Calculated properties

formula & space group & case & theory & remark & result & measured \\
\hline
TiPt2S2Se4 & P3m1 & at p = 1.5 GPa & GFN1-xTB (tight binding) & doubtful: it relaxed to a cell whose proportions differ from the given one's by over 8% & density of states within about 0.2 eV of the Fermi level 1.181 states/eV per atom & - \\
ScTiMn4 & P4/mmm & - & PBEsol & - & density of states within about 0.2 eV of the Fermi level 1.036 states/eV per atom; spin polarisation near the Fermi level 15.20 %; largest spin moment on one atom 0.946 μB & - \\
Mg3Sn3Se2Te4 & C2/m & uniaxial [001] strain of +3%, laterally clamped & HSE06 & - & mean distance to the nearest neighbour 2.895 Å; shortest distance from Te to its first shell of neighbours 2.940 Å; longest distance from Te to its first shell of neighbours 3.379 Å & - \\
Cs3KRb2O6 & Imm2 & - & LDA & - & calculated band gap 1.5 eV & - \\
Pd2Pt2Al & I4/mmm & uniaxial strain ∥ [100]: +3% & EAM (force field) & - & volume 15 Å³ per atom & - \\
Ta2CoAl3 & R-3m & - & v2-sregTM & - & density of states within about 0.2 eV of the Fermi level 0.789 states/eV per atom & - \\
Hf4RhCu & Cmmm & - & PET-MAD-S 1.6 (machine-learned potential) & without LO-TO splitting & highest zone-center phonon 172 cm⁻¹ & - \\
rock salt HgO & Fm-3m & at p = 16 GPa & MACE-MPA-0 (machine-learned potential) & - & volume 14 Å³ per atom & HgO (Imm2) at ambient pressure: volume 16.13 Å³/atom (diffraction) \\
Cs2LiLuI6 & Fm-3m & - & r2SCAN & - & electron effective mass 0.86 electron masses & - \\
ZrNbW4Cr2N4 & I4mm & - & r2SCAN+rVV10 & - & density of states within about 0.4 eV of the Fermi level 0.343 states/eV per atom & - \\
NaAlTiSe4 & I-4 & - & HSE06 & - & onset of strong absorption (10 per μm) 2.999 eV; reflectance at 589 nm 18.45 %; refractive index at 589 nm 2.506; extinction coefficient at 589 nm 0.000; refractive index at 193 nm 2.256; extinction coefficient at 193 nm 0.932 & - \\
InGa3P2Sb2 & Cmm2 & - & N12 & - & volume 25 Å³ per atom & - \\
GdCoSn2 & Cmmm & at the lattice parameters of GdCoGa2 & optPBE-vdW & - & density of states within about 0.2 eV of the Fermi level 0.495 states/eV per atom; spin polarisation near the Fermi level -5.73 %; largest spin moment on one atom 6.750 μB & - \\
CdHg4S5 & I-4 & - & vdW-DF2 & - & formation energy -0.2 eV per atom & - \\
RhPt5Ag4 & P4/mmm & - & PBEsol & - & lowest optical phonon at the zone centre (negative if imaginary) 30.15 cm⁻¹ & - \\
NbCu4 & I4/m & - & PET-OMat-S (machine-learned potential) & - & formation energy 0.1 eV per atom & - \\
Co6PtNi & Pmm2 & - & PBEsol & - & calculated band gap 0.0 eV & - \\
In4Al2Sb3As3 & P-4m2 & ε_biax = -1.2% in the (001) plane & HSE06 & - & calculated smallest direct gap 0.397 eV; median energy of the optical transitions 4.003 eV & - \\
TaMoRuCo4Rh & Amm2 & - & r2SCAN+rVV10+SOC & - & density of states within about 0.2 eV of the Fermi level 0.720 states/eV per atom & - \\
Na2CoF2Cl2 & C2/m & spins up-up-down-down & WC+U & - & magnetic moment 0.0 μB per atom & - \\
LaNiPd3In & R3m & - & PET-OMat-S (machine-learned potential) & - & formation energy -0.6 eV per atom & - \\
Rb2TeCl4Br2 & I4/mmm & - & PBEsol & - & hole mass (harmonic mean over directions) 1.266 m_e & - \\
VHfTaSe6 & R3 & - & rev-vdW-DF2 & - & density of states within about 0.2 eV of the Fermi level 0.491 states/eV per atom; spin polarisation near the Fermi level 44.94 %; largest spin moment on one atom 1.488 μB & - \\
CO2 & Pbcn & - & r2SCAN+rVV10 & doubtful: it includes the strain energy of another functional's geometry & energy relative to the Pa-3 structure 14.93 meV/atom & - \\
Ga6P4SbAs & C222 & on the lattice of In6P4SbAs & r2SCAN & - & bulk modulus 21 GPa & - \\
Al4Te3Se3 & Cm & - & SCAN & doubtful: it includes the strain energy of another functional's geometry & formation energy -0.8 eV per atom & - \\
Ga2Al6N4Sb3As & Cm & uniaxial strain ∥ [010]: +4.5% & PBEsol & - & volume 18 Å³ per atom & - \\
anti-ThCr2Si2-type Gd2BiO2 & - & shear strain of +3% between the [100] and [001] directions & HSE06 & - & calculated band gap 0.0 eV & - \\
AgScInAl & Pmmm & - & PBEsol & - & volume 19 Å³ per atom & - \\
KMnBr6 & R-3 & - & PET-OMat-S (machine-learned potential) & - & lowest optical phonon at the zone centre (negative if imaginary) 16.93 cm⁻¹ & - \\
Ca2Li4Zn3Ga & P-4m2 & - & LDA & - & calculated band gap 0.0 eV & - \\
HgCd4Se5 & I-4 & - & TPSSh & - & calculated smallest direct gap 1.036 eV & - \\